crystal & space group & system & method & remark & result & expt. \\
\hline
Ce$_4$O$_5$ & I4/m & - & r2SCAN & - & formation energy -3.22 eV per atom & - \\
Be$_2$SeS & P3m1 & - & the study of doping limits (r2SCAN, against HSE06's band edges) & - & p-type doping limit above the valence-band top -0.99 eV; n-type doping limit below the conduction-band bottom 1.13 eV & - \\
CaMgSe$_2$ & R$\bar{3}$m & - & HSE06 & - & calculated band gap 3.33 eV & - \\
ScNiIn & Pmma & - & r2SCAN & - & magnetic moment 0.00 μB per atom & - \\
AgBe2AlS4(110) surface & I-4, #82 & - & r2SCAN & - & surface energy 0.87 J/m² & - \\
Ca$_3$Ti$_5$O$_{12}$ & R$\bar{3}$c & - & r2SCAN+U & the magnetic order is undecided & magnetic moment 0.00 μB per atom & - \\
Cs$_2$In$_2$Sb$_2$As & P2$_1$/c & - & r2SCAN+rVV10 & - & volume 36.6 Å³ per atom & - \\
Cs$_2$NaTaSe$_4$ & Fddd & - & r2SCAN+rVV10 & - & volume 37.4 Å³ per atom & - \\
Sc$_2$Ti$_3$Si$_4$ & P4$_1$2$_1$2 & - & r2SCAN & - & mean energy of a set of vacancies 2.40 eV & - \\
W$_2$TeI$_2$ & Cmcm & - & G₀W₀@r2SCAN, before the exciton & - & calculated band gap by G0W0, before the exciton 1.10 eV & - \\
LiZn$_6$IO$_4$F$_{12}$ & Pmmm & - & r2SCAN+rVV10 & - & volume 11.3 Å³ per atom & - \\
La$_2$WO$_6$ (102) surface & I4$_1$/acd & - & r2SCAN & - & surface energy 0.83 J/m² & - \\
wolframite-type ScNbO$_4$ & P2/c & - & HSE06 & - & calculated band gap 5.14 eV & band gap = 4.8 eV (monoclinic wolframite-type, powder, UV-vis diffuse reflectance) \\
AgInZrF$_8$ & P$\bar{1}$ & - & HSE06 & - & calculated least direct gap 4.51 eV; calculated band gap with spin-orbit coupling 4.35 eV; density 5.33 g/cm³; energy above competing phases 23 meV/atom & - \\
Mg$_2$Ni$_2$Ta$_2$O$_9$ & P$\bar{3}$c1 & - & r2SCAN+U & - & largest atomic moment 1.69 μB; magnetisation 0.00 T; lead of parallel spins over the best other order -1 meV per magnetic atom & - \\
Cs$_2$SrMgF$_6$ (210) surface & Pm$\bar{3}$m & - & r2SCAN+rVV10 & - & surface energy 0.58 J/m² & - \\
cristobalite-type GeO$_2$ & P4$_1$2$_1$2 & - & HSE06 & - & calculated least direct gap 5.45 eV & GeO2 (rutile, P42/mnm): optical gap = 5.35 eV (direct-allowed transition) \\
Ni$_3$IrAs$_4$S$_4$ (010) surface & P1 & no spin & r2SCAN & - & surface energy 0.61 J/m² & - \\
MgFe2O4 & P2/c & element: O & r2SCAN & - & energy of a vacancy of O in a face 2.93 eV & - \\
BeHgGe2As4 & I-4 & - & r2SCAN+rVV10 & - & volume 22.2 Å³ per atom & - \\
Mg4Sb2O9 & P-3c1 & - & HSE06 & - & formation energy -2.21 eV per atom & - \\
Ba$_4$Cu$_3$ScO$_9$ & Pm$\bar{3}$n & - & r2SCAN+U & - & calculated band gap 0.00 eV & - \\
KSc$_4$SbAs$_2$Te$_2$ & R$\bar{3}$m & - & r2SCAN & - & volume 25.8 Å³ per atom & - \\
WMn$_{11}$P$_{23}$N & P1 & - & r2SCAN & - & formation energy -0.35 eV per atom & - \\
Zr$_9$Pd$_8$N$_6$ & R32 & - & r2SCAN & - & volume 14.5 Å³ per atom & - \\
SrCa$_3$O$_2$(O$_2$)$_2$ & P4/nmm & - & G₀W₀@r2SCAN & - & calculated band gap by G0W0 5.75 eV & - \\
Na3BO3 & P63/m & - & derived from HSE06, and from the study of self-trapping (r2SCAN, with the carrier's self-interaction removed), with any spin-orbit correction & - & calculated band gap, with any spin-orbit shift, less the depth of the self-trapped hole's level 2.28 eV & - \\
CsAl3Sb2Te2 & I-4m2 & - & HSE06+D3 & - & calculated band gap 1.78 eV & - \\
Ag$_2$CuAsS$_4$ & I$\bar{4}$ & - & r2SCAN & - & magnetic moment 0.00 μB per atom & - \\
Rb$_2$ScCuP$_2$ & P$\bar{4}$m2 & - & r2SCAN+rVV10 & - & volume 24.6 Å³ per atom & - \\
Si39BC39As & P1 & - & r2SCAN & - & shear modulus 200 GPa; Young's modulus 462 GPa & - \\
Ba$_2$GdO$_3$I & P4/nmm & - & r2SCAN+rVV10 & - & volume 23.0 Å³ per atom & - \\